First-principles data

Crystal & Space group & Case & Theory & Remark & Result & experiment \\
\hline
Ti3MoSi8 & P2/m & - & optB88-vdW & - & average volume per atom 14.5 Å3/atom & - \\
AlIn2Bi2As & P-6m2 & at 1 GPa & DFT (LDA) & - & a-axis length 4.443 Å; c-axis length 11.04 Å; theoretical density 6.596 g/cm³; mean NN distance 2.693 Å; average nearest-neighbor distance at the 3-coordinate Al site 2.565 Å & - \\
TaVS5 & P2/m & at 4 GPa & DFT-PBEsol & - & density of states within about 0.4 eV of the Fermi energy 0.473 states/eV per atom & - \\
Cu2NiSn & Pmmn & - & DFT-PBEsol & - & average volume per atom 13.3 Å3/atom & Cu2NiSn (Fm-3m): volume = 13.26 Å³/atom (diffraction) \\
ZrSiO4 & F-43m & on the lattice of TiSiO4 & PW91 & - & computed bandgap 5.08 eV & unstrained ZrSiO4 (I41/amd): band gap = 7.1 eV (estimate from synchrotron-excited luminescence spectra) \\
ordered Mg0.6Zn0.4S & I4/mmm & - & PBE+D3(BJ) & - & average volume per atom 16.6 Å3/atom & - \\
ordered AlP0.5Sb0.5 & R3m & -1.5% (10-10) biaxial strain & PET-OMAD-S (machine-learned potential) & - & average volume per atom 24.0 Å3/atom & - \\
Al2PAs & R3m & - & DFT-PBEsol & - & bulk modulus B0 79 GPa & - \\
In5PAs4 & R3m & - & PET-MAD-S 1.6 (machine-learned potential) & - & bulk modulus B0 57 GPa & - \\
Co3NiSi8 & Pmmm & - & DFT-PBEsol & - & average volume per atom 12.6 Å3/atom & - \\
MgScAlO4 & R3m & +1.6% uniaxial strain along [11-20] & DFT-PBE & - & average volume per atom 11.2 Å3/atom & - \\
Au2S3 & Fdd2 & - & DFT-PBE & - & average volume per atom 21.5 Å3/atom & - \\
IrRh2Al3 & C2/m & -2.4% (001) biaxial strain & DFT-PBEsol & doubtful: the average over energy may be far from the value at the Fermi level itself, and can even change the other way & density of states within about 0.4 eV of the Fermi energy 0.272 states/eV per atom & - \\
SnSSe & - & sheet & PET-OMAD-S (machine-learned potential) & without LO-TO splitting & highest-frequency Γ mode without LO–TO splitting 321 cm⁻¹ & - \\
Pb4C3Ge & P-4m2 & - & DFT (r2SCAN) & without LO-TO splitting & highest-frequency Γ mode without LO–TO splitting 493 cm⁻¹ & - \\
NiZnSn8 & C222 & - & DFT-PBE & - & ΔEf -0.01 eV atom⁻¹ & - \\
VWO5 & Pmm2 & - & DFT-PBE & - & a-axis length 3.842 Å; unit cell dimension b 12.29 Å; c-axis length 3.831 Å; theoretical density 5.779 g/cm³; mean NN distance 1.830 Å; shortest V–neighbor distance in the first coordination shell 1.635 Å & - \\
LiFeS2O8 & C2/m & +1.5% (100) biaxial strain & DFT-PBEsol & - & largest S–ligand distance in the first coordination shell 1.506 Å; strain component in the direction normal to (100) -0.425 % & - \\
TiCuAl2 & R3m & - & PET-OMat-S (machine-learned potential) & - & wavenumber of the lowest-lying optical phonon at the Brillouin zone centre (negative if imaginary) 86.52 cm⁻¹ & - \\
ordered Nb0.5Ta0.5Co & P4/mmm & - & DFT-PBE & - & computed bandgap 0.00 eV & - \\
V2TaNbO8 & C2/m & ε_[100] = +1.5%, uniaxial & DFT-PBE & - & net spin moment 0.33 μB/atom & - \\
ordered W0.5Mo0.5Se2 & P-6m2 & biaxially strained by +2.4% in the (0001) plane, cell otherwise fixed & PET-OMAD-S+D3(BJ) (machine-learned potential) & - & elastic strain energy 16.77 meV per atom; mean biaxial stress (tension positive) 5.663 GPa & - \\
ZrTa2Si6 & C222 & -2.4% (010) biaxial strain & SevenNet-l3i5 (machine-learned potential) & - & average volume per atom 14.9 Å3/atom & - \\
NaMgBO3 & C2/c & -1% uniaxial strain along [100] & DFT-PBEsol & doubtful & mh* (harmonic average over directions) 1.691 m_e & - \\